ZrSe2 (R-3m), sheet, 1 layer; rVV10; energy of cleavage: 0.35 J/m^2
Ta3W2Mo3 (R-3m), neutral W-on-Mo antisite, 32-atom cell; DFT (r2SCAN); N(E) within ~0.4 eV of E_F: 0.542 states/eV per atom
RhPoBr (C2/m); HSE06+D3; volume per atom: 25.6 Å^3/atom
Zr2NbSe6 (C2/m), nanosheet, 2L; HSE06+D3(BJ); calculated energy gap: 0.00 eV
ScZrCoGe2 (C2/m); PET-OMat-S (machine-learned potential); VRH shear modulus G: 68.55 GPa; VRH-averaged elastic modulus E: 173.7 GPa; Poisson's ratio (Hill): 0.267
TaIr (Pmma), V substituting for Ir (site 2 of 2), 16.7% V; vdW-DF-cx; N(E) within ~0.4 eV of E_F: 0.731 states/eV per atom
Sn2O3 (R-3), sheet, 1 layer; r2SCAN+rVV10; VBM depth below vacuum: 5.90 eV
InAl2P2Sb (I-4m2), (100) surface, 6.2 Å film; hybrid DFT (HSE06); electron affinity χ: 4.71 eV
GdPdAl, (10-10) thin film, thickness: approx. 12 Å; DFT (PBEsol); unit cell dimension a: 4.114 Å; b lattice parameter: 7.039 Å; ⟨d_NN⟩: 2.717 Å; thickness excluding van der Waals radii: 10.94 Å
rock-salt InN (Fm-3m); DFT (PBEsol); N(E) within ~0.4 eV of E_F: 0.187 states/eV per atom
MgAg2GeTe4 (I-42m), (1 0 0) surface, 9.5 Å thick film; hybrid DFT (HSE06); specific surface energy: 0.53 J/m^2
VCr2AlB4 (Pmmm), W-for-Cr substitution, 1/8 substitution; MS-B86bl; N(E) within ~0.4 eV of E_F: 0.374 states/eV per atom
BaAgZn2 (R-3m); HISS+SOC; calculated energy gap: 0.00 eV
Ba4PoI4 (C2/m); PET-MAD-S 1.6 (machine-learned potential); K_0: 16 GPa
Ba7Sb4O (C2/m), neutral Sb vacancy (8-fold site), 36-site supercell; DFT (PBEsol) (remark: doubtful); calculated largest spacing between adjacent energy levels near the Fermi level: 0.349 eV
RuPS (P21/c), (1 0 0) surface, 5.3 Å thick film; rev-vdW-DF2; electron affinity χ: 5.13 eV
RbAuS2 (Cmcm); hybrid DFT (HSE06); unit cell dimension a: 5.742 Å; b lattice parameter: 13.98 Å; cell length c: 6.982 Å; volumetric mass density: 4.108 g/cm3; ⟨d_NN⟩: 2.616 Å; shortest interatomic distance d_min: 2.344 Å
Ba5V5O14 (P-3m1); MS0 (remark: doubtful: it includes the strain energy of another functional's geometry); formation energy per atom: -2.93 eV/atom
Fe3In (P63/mmc); DFT (r2SCAN); formation energy per atom: 0.09 eV/atom
BaAg2GeS4 (I222), (0 0 1) surface, 11.9 Å thick film; HISS (remark: doubtful: it includes the strain energy of another functional's geometry); specific surface energy: 0.32 J/m^2
Ti10Sn7 (P-31m); PET-OMAD-S (machine-learned potential); formation energy per atom: -0.44 eV/atom
Hg2Zn3S5 (Imm2), (100) surface, 7.8 Å film; GAM; VBM depth below vacuum: 6.02 eV
PbFCl-type BaFI, (1 0 0) surface, 11.5 Å thick film; BLYP; VBM depth below vacuum: 4.89 eV
hexagonal perovskite Ba5Nb4O15, Cd-for-Nb substitution (3-fold site), 1/4 substitution; hybrid DFT (HSE06) (remark: doubtful); calculated largest spacing between adjacent energy levels near the Fermi level: 2.002 eV; vs expt.: undoped Ba5Nb4O15 (P-3m1): band gap = 3.59 eV (powder, UV-vis diffuse reflectance)